Calculated properties

HfZrNb2N4 (hafnium zirconium niobium nitride) (Pmm2); SCAN; mean density of states in a window of roughly ±0.4 eV centred on E_F 0.361 states/eV per atom
Ga4Te2SeS (P3m1), Si substituting for Ga (site 3 of 8), x_Si = 12.5%; PBE+D3(BJ); lattice parameter along the a axis 3.871 angstrom; unit cell dimension c 32.24 angstrom; ⟨d⟩ from the doped site to its 4 NNs 2.589 angstrom; ΔV/V (per-atom volumes) -0.945 %
ScTaC2 (R-3m), (11-20) surface, 6.3 Å film; GGA-PBEsol; mean nearest-neighbor separation 2.093 angstrom; vertical distance between the film's topmost and bottommost nuclei 4.706 angstrom; shortest interatomic distance d_min 2.029 angstrom
PtNiAl2 intermetallic (P2_1), (100) surface plane, t_film = 14.2 Å; r²SCAN (remark: doubtful: it includes the strain energy of another functional's geometry); surface energy 1.70 J m⁻²
chalcopyrite-type ZnGeP2; GGA-PBE; volume per atom 20.6 A^3/atom [observed: volume 20.05 Å³/atom (diffraction)]
Mg3NiF8 (magnesium nickel fluoride) (P2/m); GGA-PBEsol; formation energy per atom -3.09 eV/atom
LaYAl6 intermetallic (P-6m2); GGA-PBEsol; bulk modulus B_0 71 GPa
delta-TiH2 (Fm-3m); GGA-PBEsol; mean density of states in a window of roughly ±0.2 eV centred on E_F 0.562 states/eV per atom; average band velocity magnitude at E_F 1.949 10⁵ m/s
Mg4InSb (magnesium indium antimonide) (R-3m), Ge substituting for Sb, site fraction 1/4; GGA-PBEsol; substitution energy 0.13 eV
NbWTe4 (niobium tungsten telluride) (Cm), 2D form, 2L; r²SCAN; vacuum work function 5.06 eV
Co2FeSi (Fm-3m), (110) surface, 4.0 Å film; GGA-PBE; magnetization M 1.26 μB per atom
MoSiC2 (P63mc), P substituting for C (next to 3 Mo and 1 Si), 1 in 16; r²SCAN; substitution energy -1.03 eV
Sc2InAlN4 (scandium indium aluminum nitride) (Pmm2), neutral N vacancy (site 1 of 4), 32 atoms per supercell; r²SCAN; mean radial displacement of the defect's first coordination shell (positive outward) 0.022 angstrom; largest displacement of a host atom 0.368 angstrom
ordered Ga0.75Al0.25P (Pmm2), neutral Ga vacancy (site 2 of 2), 32-atom simulation cell, with respect to the elemental phases; GGA-PBE (remark: doubtful: it includes the strain energy of another functional's geometry); E_f 4.18 eV
Al3As2Sb (P3m1), neutral As-on-Sb antisite (site 2 of 2), 36-atom cell, from the pure elements; PET-OMat-S (machine-learned potential); E_f -0.85 eV
KNa2TaNb2O9 (Pm); r²SCAN; ρ 5.252 g/cm³; mean nearest-neighbor separation 2.044 angstrom; lattice parameter along the a axis 5.662 angstrom; lattice parameter b 3.942 angstrom; unit cell dimension c 8.867 angstrom; conventional-cell β 107.8 °
ordered GaTe0.5Se0.5 (P6_3mc); r²SCAN+D3(BJ); calculated minimum direct energy gap 0.901 eV [observed: GaTe0.5Se0.5 (alloy, monoclinic, C2/m): band gap 1.8 eV (nanostructure, photoluminescence)]
GaSb (Pa-3), (001) surface, 3.8 Å film; LDA (remark: doubtful: it includes the strain energy of another functional's geometry); surface energy 0.46 J m⁻²
ScBi2AlO6 (R3); MACE-MPA-0 (machine-learned potential); formation energy per atom -2.37 eV/atom
Hf2TiC3 (hafnium titanium carbide) (P-3m1), Mo substituting for Ti, site fraction 1/4; GGA-PBEsol; lattice parameter along the a axis 3.189 angstrom; unit cell dimension c 7.793 angstrom; ⟨d⟩ from the doped site to its 6 NNs 2.197 angstrom; ΔV/V (per-atom volumes) -0.203 %
MgNb2O6 (magnesium niobium oxide) (P-42_1m); GGA-PBE; volume per atom 11.8 A^3/atom [observed: MgNb2O6 (Pbcn): volume 11.31 Å³/atom (diffraction)]
InGaSb2 (P3m1), (11-20) surface, 6.7 Å film; LDA; VBM depth below vacuum 5.04 eV
ordered InSe0.5S0.5 (P-3m1), 2D form, 1L; GLLB-SC; calculated band gap E_g 2.99 eV
rhombohedral CsGeBr3, In substituting for Ge, site fraction 1/7; PBE+D3(BJ) (remark: doubtful: it includes the strain energy of another functional's geometry); substitution energy -0.06 eV
AgLiCl2 (silver lithium chloride) (R-3m), (10-10) surface plane, t_film = 6.5 Å; LDA (VWN) (remark: doubtful: it includes the strain energy of another functional's geometry); surface energy 0.37 J m⁻²
FeB-type TiSi (Pnma), (001) surface, 5.0 Å film; rev-vdW-DF2; mean density of states in a window of roughly ±0.2 eV centred on E_F 1.223 states/eV per atom
NbMoS4, Bi substituting for Mo in a sheet, under -1% of biaxial strain in its plane, 25% Bi; GGA-PBE; vertical height h between the lowest and highest atoms 3.309 angstrom; ⟨d⟩ from the doped site to its 6 NNs 2.704 angstrom; per-atom area change ΔA/A_0 0.000 %
diamond-cubic Ge(111) (Fd-3m), 13.3-Å-thick slab passivated with hydrogen; HSE; VBM depth below vacuum 4.79 eV
rock salt SnSe(001), t_film = 15.0 Å; GGA-PBE; electron affinity (EA) 3.71 eV [observed: SnSe (orthorhombic (GeS-type, Pnma)): electron affinity 4.03 eV ((100) face, photoemission plus optical absorption)]
cubic MgRbF3; GGA-PBE; average high-frequency dielectric constant 2.187; direction-averaged n(0) 1.479; Δn (n_e − n_o) 0.000
BAs (P-6m2), sheet, 2 layers; r²SCAN (remark: doubtful); VBM depth below vacuum 5.22 eV
TaTiSi2 (tantalum titanium silicide), (010) slab, ≈10-Å-thick layer with the outermost Ta substituted by Nb, indices in the ordered crystal's lattice basis; LDA; calculated band gap E_g 0.00 eV